Simulation summary

Er3ScS6 in P21/m by hybrid DFT (HSE06) (remark: 4f levels left out) => theoretical minimum direct energy gap 1.77 eV
monoclinic copper germanium sulfide by r²SCANh => theoretical minimum direct energy gap 1.16 eV, theoretical energy gap including spin-orbit interaction 1.15 eV, theoretical density 4.48 g/cm^3, energy above the convex hull of competing phases -8 meV atom⁻¹ [measured: band gap 1.59 eV (exciton photoluminescence), density 4.36 g/cm³]
monoclinic Ba2TiOF6 in Cc by DFT (r2SCAN) => theoretical minimum direct energy gap 4.45 eV
hexagonal MgInBr3 in P6_3/mmc by hybrid DFT (HSE06) => theoretical minimum direct energy gap 4.23 eV
monoclinic MnGa4O8 in C2/m by hybrid DFT (HSE06) => theoretical minimum direct energy gap 3.54 eV
orthorhombic MgHfN2 in Pnma by hybrid DFT (HSE06) => theoretical minimum direct energy gap 1.04 eV
tetragonal Rb2MgGeTe4 in I-42m by r²SCAN+rVV10 => theoretical minimum direct energy gap 1.17 eV
orthorhombic CaSn2O5 in Pbam by hybrid DFT (HSE06) => theoretical minimum direct energy gap 4.09 eV, theoretical energy gap including spin-orbit interaction 3.97 eV, theoretical density 5.60 g/cm^3, energy above the convex hull of competing phases 29 meV atom⁻¹
palmierite-type strontium orthovanadate by PBE0 => theoretical minimum direct energy gap 6.36 eV, theoretical density 4.47 g/cm^3, energy above the convex hull of competing phases -70 meV atom⁻¹ [measured: optical gap 3.75 eV (powder, diffuse reflectance edge)]
tetragonal MgAl2Te4 in I-4 by hybrid DFT (HSE06) => theoretical minimum direct energy gap 2.99 eV
monoclinic Ag2In2SeS3 in C2 by hybrid DFT (HSE06) => theoretical minimum direct energy gap 1.35 eV
monoclinic Mg6SeS5 in C2/m by hybrid DFT (HSE06) => theoretical minimum direct energy gap 3.63 eV, theoretical density 2.96 g/cm^3, energy above the convex hull of competing phases 10 meV atom⁻¹
Cr2Ta2O11 in R-3m by hybrid DFT (HSE06) => theoretical minimum direct energy gap 3.15 eV
Tb7RhI12 in R-3 by hybrid DFT (HSE06) (remark: 4f levels left out) => theoretical minimum direct energy gap 0.70 eV
rhombohedral CdGa4Sb4S in R3m by hybrid DFT (HSE06) => theoretical minimum direct energy gap 0.70 eV
chalcopyrite silver gallium telluride by hybrid DFT (HSE06) => theoretical minimum direct energy gap 1.18 eV, theoretical energy gap including spin-orbit interaction 0.96 eV [measured: band gap 1.32 eV (chalcopyrite, 300 K), band gap 1.35 eV (chalcopyrite)]
orthorhombic Ca2SnO4 (calcium orthostannate) in Pbam by hybrid DFT (HSE06) => theoretical minimum direct energy gap 4.61 eV, theoretical density 4.79 g/cm^3, energy above the convex hull of competing phases -24 meV atom⁻¹ [measured: band gap 5.05 eV]
rhombohedral SmZnPO in R-3m by hybrid DFT (HSE06) (remark: 4f levels left out) => theoretical minimum direct energy gap 2.16 eV, theoretical energy gap including spin-orbit interaction 1.99 eV
rhombohedral La3RhO6 in R-3 by hybrid DFT (HSE06) => theoretical minimum direct energy gap 3.51 eV, theoretical energy gap including spin-orbit interaction 3.43 eV, theoretical density 6.62 g/cm^3, energy above the convex hull of competing phases 55 meV atom⁻¹
Li2GeN2 in P21/c by r²SCANh => theoretical minimum direct energy gap 4.22 eV, theoretical energy gap including spin-orbit interaction 4.20 eV, theoretical density 3.83 g/cm^3, energy above the convex hull of competing phases 30 meV atom⁻¹
rhombohedral KNdO2 in R-3m by DFT (r2SCAN) (remark: 4f levels left out) => theoretical minimum direct energy gap 4.18 eV
corundum-type In2O3 in R-3c by hybrid DFT (HSE06) => theoretical minimum direct energy gap 2.80 eV [measured: In2O3 (cubic, Ia-3): band gap 2.8 eV]
orthorhombic Hg2ZnS3 in Imm2 by hybrid DFT (HSE06) => theoretical minimum direct energy gap 1.11 eV, theoretical energy gap including spin-orbit interaction 1.11 eV
orthorhombic GeO (germanium monoxide) in P2_12_12_1 by hybrid DFT (HSE06) => theoretical minimum direct energy gap 1.67 eV, theoretical energy gap including spin-orbit interaction 1.63 eV